vdW-DF-cx run on ZrO2, (001) film, about 14 Å thick, with S for the outermost O finished: ionization potential = 6.63 eV
HSE06@PBE run on Ge4SSe3 [Pmc21], sheet, 2 layers (remark: doubtful) finished: ionization potential = 4.91 eV
DFT-LDA run on MgSiO3 [C2/m], (100) surface, 5.2 Å film finished: ionization potential = 6.61 eV
DFT-LDA run on BiSbSeTe2 [R3m, no. 160], free-standing 2D crystal, 3-layer (remark: doubtful) finished: ionization potential = 5.07 eV
PBE0@PBE run on ordered CdSe0.5Te0.5 [P3m1, no. 156], (11-20)-oriented surface, 6.7 Å thick finished: ionization potential = 6.46 eV
DFT (PBE) run on wurtzite indium(III) antimonide, (11-20)-oriented surface, 9.4 Å thick finished: ionization potential = 4.77 eV [observed: InSb (F-43m): ionisation energy 4.77 eV (photothreshold)]
DFT-LDA run on Na3VO4 [I-42m], (100) surface, 7.5 Å film finished: ionization potential = 5.60 eV
DFT (PBEsol) run on Te2Se [C2, no. 5], (100)-oriented surface, 7.2 Å thick (remark: doubtful: the k-points may have missed a band edge, or a crossing of bands) finished: ionization potential = 4.91 eV
HSE06@PBE run on 4H-silicon carbide, (10-10)-oriented surface, H-terminated 10.7 Å slab finished: ionization potential = 5.60 eV
SCAN run on Cd2HgSTe2 [Imm2, no. 44], (010)-oriented surface, 4.5 Å thick finished: ionization potential = 5.37 eV
DFT (PBE) run on alpha-quartz SiO2 [P3221], (0001) surface, 5.5 Å film finished: ionization potential = 8.00 eV [observed: SiO2 (amorphous): ionisation energy 9.4 eV]
DFT-LDA run on lonsdaleite germanium, (10-11)-oriented surface, H-terminated 17.1 Å slab finished: ionization potential = 3.90 eV
revPBE run on Zn2STe [P3m1], (11-20) surface, 4.0 Å film finished: ionization potential = 5.78 eV
DFT (PBE) run on copper(I) oxide [Pn-3m, no. 224], (111)-oriented surface, 7.5 Å thick finished: ionization potential = 4.85 eV [observed: ionisation energy 5.62 eV (cuprite, simple cubic, (111) face, 300 K, photoemission with 6 eV laser light)]
DFT (PBE) run on monoclinic HfO2 [P21/c], (001) surface, 5.2 Å film finished: ionization potential = 7.08 eV
RPBE run on In2AlP3 (indium aluminum phosphide) [Imm2, no. 44], (010)-oriented surface, 18.2 Å thick finished: ionization potential = 5.22 eV